Simulation summary

trigonal Li2Mg4O5 [P-3m1]
functional: hybrid DFT (HSE06)
magnetization M: 0.00 μB/atom

LiNbO3-type lithium metatantalate
functional: DFT (r2SCAN)
bulk modulus K: 134 GPa
observed: bulk modulus = 125.9 GPa (single crystal, 298 K, constant E, Reuss value from measured single-crystal elastic constants)

In2AsSeI [P3m1]
functional: r²SCAN+rVV10
mass per unit volume: 5.31 g/cc
energy relative to competing phases: 33 meV/atom
E_coh: 3.01 eV per atom

tetragonal Ca2HgAl [P4/mmm]
functional: r²SCAN, from the optical spectrum
Drude plasma frequency: 5.12 eV

Li4Sr3CaAs4 [P63mc]
functional: r²SCAN+rVV10
ΔH_f: -1.21 eV per atom

tetragonal Y2Sc4TlPbC2 [I4/mmm]
functional: linear response in r²SCAN
r2SCAN electron-phonon coupling strength: 0.14

triclinic NaSb5S8 [P-1]
functional: r²SCAN+rVV10
atomic volume: 25.5 Å³ per atom

tetragonal BaHgSbP [P4/nmm]
functional: r²SCAN+rVV10
mass per unit volume: 7.24 g/cc
energy relative to competing phases: 120 meV/atom
E_coh: 2.94 eV per atom
N(E_F): 0.12 per eV per atom

PbSnGe2Te4 [R3m]
functional: hybrid DFT (HSE06)
calculated band gap: 0.69 eV

monoclinic Al3PS3 [Pm]
functional: DFT (r2SCAN)
ΔH_f: -1.08 eV per atom

CaPt2O4 [P42/mmc]
functional: DFT (r2SCAN)
rms electron velocity at the Fermi level: 2.52 10⁵ m/s

hexagonal CsNbS2 [P63/mmc]
functional: DFT (r2SCAN)
magnetization M: 0.00 μB/atom

monoclinic sodium bromite [P21/c]
functional: r²SCAN, of the electrons alone, at long wavelengths
refractive index n: 1.749
refractive index anisotropy (Δn): 0.326

tetragonal RbCuBr2 [P42/m]
functional: r²SCAN+rVV10
ΔH_f: -1.13 eV per atom

LiCa2MnH6 [Fm-3m]
functional: DFT (r2SCAN)
ΔH_f: -0.54 eV per atom

GeF2 [Pnma]
functional: r²SCAN+D4
ΔH_f: -2.19 eV per atom
observed: GeF2 (P212121): formation enthalpy = -157.35 kcal/mol (298 K)

monoclinic KNa2B3O6 [Cc]
functional: DFT (r2SCAN)
magnetization M: 0.00 μB/atom

trigonal Sm3Ga5SnO14 [P3], temperature: 300
functional: DFT (r2SCAN)
phonon thermal conductivity κ_ph in the direction where it is highest, from the Boltzmann equation with r2SCAN at 300 K: 2.02 W/(m·K)
average lattice thermal conductivity κ_L at 300 K without isotope scattering (Boltzmann transport equation, r2SCAN): 1.59 W/(m·K)
τ_4ph⁻¹/τ_tot⁻¹ for heat-carrying modes (r2SCAN-BTE, T = 300 K): 13 %
κ-weighted median phonon MFP (r2SCAN, BTE, 300 K): 9.2 nm
κ_lat along the a axis at 300 K from the phonon Boltzmann equation in r2SCAN: 1.37 W/(m·K)
phonon thermal conductivity along b at 300 K from r²SCAN Boltzmann transport calculations: 1.37 W/(m·K)

KTlCl2 [I4/mmm]
functional: r²SCAN+rVV10
remark: without LO-TO splitting
highest Γ-point phonon frequency: 175 cm-1

rhombohedral beryllium aluminium oxide [R32]
functional: HSE06, on the structure from r²SCAN, of the electrons alone
refractive index n (HSE06): 1.488
HSE06 birefringence: 0.036
observed: BeAl2O4 (chrysoberyl, Pnma): refractive index = 1.748 (natural mineral), size of the birefringence = 0.009 (single crystal, at 589 nm)

weissbergite (thallium antimony disulfide) [P-1]
functional: HSE06+D3
calculated band gap: 1.70 eV
observed: band gap = 1.67 eV (direct)

orthorhombic BaIn [Cmcm]
functional: isotropic Eliashberg theory in PBEsol
isotropic Migdal–Eliashberg critical temperature: 0.0 K

monoclinic bismuth orthotantalate [C2/c]
functional: hybrid DFT (HSE06)
calculated band gap: 4.13 eV
observed: BiTaO4 (P-1): band gap = 2.77 eV (powder, UV-visible diffuse reflectance)

hexagonal NdPt6B2 [P6/mmm]
functional: r²SCAN+rVV10
transport spin polarisation P_t (negative for minority spin): 0.0 %
rms electron velocity at the Fermi level: 7.91 10⁵ m/s
smallest principal plasma frequency: 5.24 eV
ρλ figure of merit: 13.5 10⁻¹⁶ Ω m²
ρ_0λ along the optimal transport axis: 13.3 10⁻¹⁶ Ω m²
highest ρλ among the transport axes: 13.6 10⁻¹⁶ Ω m²

rhombohedral ordered Na0.5Li0.5NbO3 [R3]
functional: DD-r²SCANH with spin-orbit coupling
calculated band gap: 5.41 eV

B1 thallium monochloride
functional: r²SCAN+rVV10
atomic volume: 32.2 Å³ per atom
observed: TlCl (Pm-3m): volume = 29.68 Å³/atom (diffraction)

Rb2O2 [Immm]
functional: r²SCAN+rVV10 with independent particles and HSE06's gap, at long wavelengths
long-wavelength birefringence in the independent-particle approximation: 0.122
static refractive index in the independent-particle approximation: 1.62

NaCaCu2Sb4 [P4mm], wavelength: 633, thickness: 10
functional: DFT (PBEsol)
CIELAB a*: 1
b* color value (+ yellow, − blue): 32
chroma in the L*a*b* color space: 32
flat-surface solar absorptance: 31 %
luminous transmittance in daylight (10 nm film): 55 %
width of the hyperbolic energy window: 0.00 eV

Pb2TiSnO6 [I4mm]
functional: hybrid DFT (HSE06)
calculated direct band gap: 3.79 eV

cubic perovskite CsCaCl3 [Pm-3m]
functional: the Bethe-Salpeter equation (on r²SCAN's bands)
Bethe-Salpeter binding energy E_b of the first singlet exciton: 1.348 eV
splitting between the lowest singlet and the lowest bright exciton: 92 meV
splitting between the lowest singlet and the first non-dark singlet: 92 meV
total oscillator strength f_tot of the first bright exciton: 9.62 per nm³
f_osc (first bright exciton, optimal polarization): 9.6 per nm³

tetragonal CaIr2BeSi [I4mm]
functional: DFT (PBEsol)
atomic volume: 15.7 Å³ per atom

hexagonal TiNbB4 [P6/mmm]
functional: DFT (r2SCAN)
lowest principal value of ρ_e-ph at 300 K from the r2SCAN functional: 5.79 uOhm cm
resistivity anisotropy ρ_max/ρ_min (r2SCAN): 1.06
ρ_ph(77 K) from Ziman's formula with r2SCAN: 0.28 uOhm cm
phonon-limited TCR at 300 K: 0.504 % per K
Drude mean free time of electrons at 300 K from the r2SCAN functional: 18.0 fs
plasma energy ħω_p (r2SCAN): 6.79 eV